LiAgGa2Se4 (I-4)
functional: PBEsol
direction-averaged hole mass mh (harmonic mean): 0.369 mₑ
Hill shear modulus: 18.01 GPa
Hill-averaged Young's modulus: 47.99 GPa
C11: 64.33 GPa
C12: 38.49 GPa

rhombohedral ordered PbS0.25Se0.5Te0.25 (R3m, #160)
functional: PBE0
volume per atom: 29.9 Å3/atom

trigonal ordered Hg0.25Zn0.75S0.25Te0.75 (P3m1, #156), +2.4% equibiaxial strain in (10-10)
functional: PBEsol+U
energy difference ΔE with respect to the unstrained lattice: 7.818 meV atom⁻¹
mean biaxial stress (tension positive): 1.998 GPa

monoclinic Ba2V2O7 (C2/m, #12)
functional: r2SCAN
remark: doubtful
electron band mass: 2.62 mₑ

monoclinic Mg6Se4TeS (Cm, #8)
functional: r2SCAN
volumetric mass density: 3.211 g cm⁻³
mean nearest-neighbor separation: 2.551 Å
a-axis lattice constant: 21.95 Å
b-axis lattice constant: 4.233 Å
unit cell dimension c: 7.332 Å
cell angle beta (conventional cell): 109.4 degrees

tetragonal Pt2CuAl (I4/mmm, #139)
functional: LDA
lowest Γ-point phonon frequency excluding acoustic modes (imaginary reported as negative): 96.10 cm⁻¹

cubic W6IrAl (Pm-3, #200)
functional: HSE12
volume per atom: 15.3 Å3/atom

Sc3Pd2Ni (P4/mmm), -3% uniaxial strain along [110], other dimensions held
functional: optB88-vdW
DOS within ~0.2 eV of EF: 0.638 states/eV per atom
longitudinal stress in uniaxial tension (+) or compression (−): -5.601 GPa

tetragonal FrLiHgS2 (I-4m2, #119)
functional: PBEsol
remark: doubtful
low-frequency dielectric constant: 13.8

CdTl2Cl2 (I4/mmm)
functional: HSE06
calculated minimum direct band gap: 2.465 eV

monoclinic ordered In0.5Ga0.5S0.25Se0.75 (Pm, #6), -1% equibiaxial strain in (001)
functional: r2SCAN+D3(BJ)
volume per atom: 25.8 Å3/atom

tetragonal BaAgSn (P4/nmm, #129)
functional: PBEsol+D3(BJ)
calculated VBM–CBM gap: 0.00 eV

monoclinic FeAlO4 (P2_1/c, #14), same cell size and shape as RuAlO4
functional: r2SCAN
remark: without LO-TO splitting
highest phonon wavenumber at q = 0 (without LO–TO splitting): 678 cm⁻¹

monoclinic Rh3P3I4Cl2 (Cm, #8)
functional: r2SCAN+D3(BJ)
electron band mass: 0.39 mₑ

cubic BaPbW2O6 (Fm-3m, #225)
functional: AM05
remark: doubtful: the cell and its end members may not have kept one structure
ΔH_mix relative to BaWO3 (Pm-3m) and PbWO3 (Pm-3m): 1.852 meV atom⁻¹

tetragonal WRu5Al4 (P4/mmm, #123)
functional: LDA
DOS within ~0.2 eV of EF: 0.744 states/eV per atom

tetragonal Co2PtNi (I4/mmm, #139), -1% equibiaxial strain in (100)
functional: EAM (force field)
volume per atom: 11.7 Å3/atom

tetragonal ZrCuSi2 (P4/nmm, #129), same cell size and shape as ZrCuGe2
functional: r2SCAN
DOS within ~0.2 eV of EF: 0.400 states/eV per atom

rhombohedral ordered Sn0.4Si0.1Ge0.5 (R3m, #160)
functional: HSE06
DOS within ~0.4 eV of EF: 0.035 states/eV per atom
ΔH_mix relative to Sn2Si3 (R3m) and Sn2Ge3 (R3m): 4.325 meV atom⁻¹

monoclinic Sr2SnO2SeS (Cm, #8), -1% equibiaxial strain in (100)
functional: HSE06
calculated VBM–CBM gap: 3.12 eV

trigonal Si5C (P3m1, #156), +0.8% equibiaxial strain in (0001)
functional: r2SCAN
volume per atom: 17.0 Å3/atom

rhombohedral Li4CaAs2 (R-3m, #166)
functional: PBEsol
low-frequency dielectric constant: 17.3

monoclinic ordered MgSn0.5Ge0.5N2 (Pc, #7)
functional: PBEsol
remark: doubtful: two programs disagree under PBEsol
ΔEf: -0.55 eV atom⁻¹

orthorhombic ordered Ga0.25Al0.75As0.25Sb0.75 (Amm2, #38)
functional: N12
lowest Γ-point phonon frequency excluding acoustic modes (imaginary reported as negative): 49.35 cm⁻¹

rhombohedral Rb3WO3F3 (R3, #146)
functional: r2SCAN+D3(BJ)
low-frequency dielectric constant: 6.9

tetragonal Zr3Cu (P4/mmm, #123)
functional: r2SCAN-L
DOS within ~0.2 eV of EF: 0.865 states/eV per atom

tetragonal Rh2NiAl (P4/mmm, #123)
functional: MACE-MPA-0 (machine-learned potential)
remark: without LO-TO splitting
highest phonon wavenumber at q = 0 (without LO–TO splitting): 279 cm⁻¹

orthorhombic Al4CO4 (Cmc2_1, #36), +2% [010] uniaxial strain
functional: PBEsol
volume per atom: 12.6 Å3/atom
expt.: unstrained Al4CO4 (Cmc21): volume 12.46 Å³/atom (diffraction)

cubic VRh3 (Pm-3m, #221), +1.2% [001] uniaxial strain
functional: r2SCAN
volume per atom: 13.5 Å3/atom
expt.: unstrained VRh3 (Pm-3m): volume 13.55 Å³/atom (diffraction)

tetragonal GdCuMnGe2 (I-4m2, #119), -3.6% equibiaxial strain in (100)
functional: HSE06
volume per atom: 17.3 Å3/atom

cubic ordered Ba0.5Sr0.5Mg2 (F-43m, #216)
functional: LDA
DOS within ~0.2 eV of EF: 0.883 states/eV per atom

tetragonal Zn2AsBr (I-42d, #122)
functional: PBEsol
ΔEf: -0.41 eV atom⁻¹